Sc$_{3}$Ti$_{4}$MoN$_{8}$ in #166 | r2SCAN meta-GGA | largest atomic moment: 0.65 μB | magnetisation: 0.04 T | size of the spin polarisation at Fermi level: 12 % | lead of parallel spins over the best other order: 16 meV per magnetic atom
cubic NaWO$_{3}$, (310) face | r2SCAN meta-GGA | work function: 3.87 eV
Ba6GeO2 in C2/m | r²SCAN+rVV10 (remark: the magnetic order is undecided) | net moment: 0.00 μB per atom
Li$_{2}$CuAs in #216 | r²SCAN+rVV10 | computed band gap: 0.98 eV
SnGe$_{17}$As$_{2}$ in #160 | r²SCAN+rVV10 | elongation of the equilibrium shape: 1 | share of the equilibrium shape on its main form of face: 77 %
Hg$_{5}$Ga$_{2}$Se$_{8}$ in #81, (102) face | r2SCAN meta-GGA | surface energy: 0.28 J/m²
Cu$_{2}$GaAlO$_{4}$ in #164 | HSE06 hybrid DFT | computed band gap: 2.87 eV [measured: CuAl0.5Ga0.5O2 (alloy, R-3m): band gap = 2.84 eV (optical absorption)]
Th$_{3}$Tl$_{5}$ in #63, (112) face | r²SCAN+rVV10 | work function: 3.94 eV
Ru$_{2}$TiAl in #51 | r2SCAN meta-GGA | computed band gap: 0.00 eV
AlSiCN in #156 | r2SCAN meta-GGA | volume: 10.4 Å³ per atom
Cu3Au-type Pt$_{3}$Ge, (210) face | r2SCAN meta-GGA (remark: perhaps lowered by a distortion) | surface energy: 1.18 J/m²
Sn$_{5}$Ge$_{3}$O$_{12}$ in #148 | evGW0 | computed band gap: 4.43 eV
RbLuO2 in R-3m | r2SCAN meta-GGA | shear modulus: 58 GPa | Young's modulus: 144 GPa
InGaTe$_{2}$ in #186, (10$\bar{1}$3) face | r2SCAN meta-GGA (remark: may be polar) | surface energy: 0.43 J/m²
BaPdSnSe$_{4}$ in #140 | r2SCAN meta-GGA (remark: the magnetic order is undecided) | net moment: 0.23 μB per atom
KAc$_{3}$GeTe$_{3}$ in #214 | HSE06 hybrid DFT | computed band gap: 0.79 eV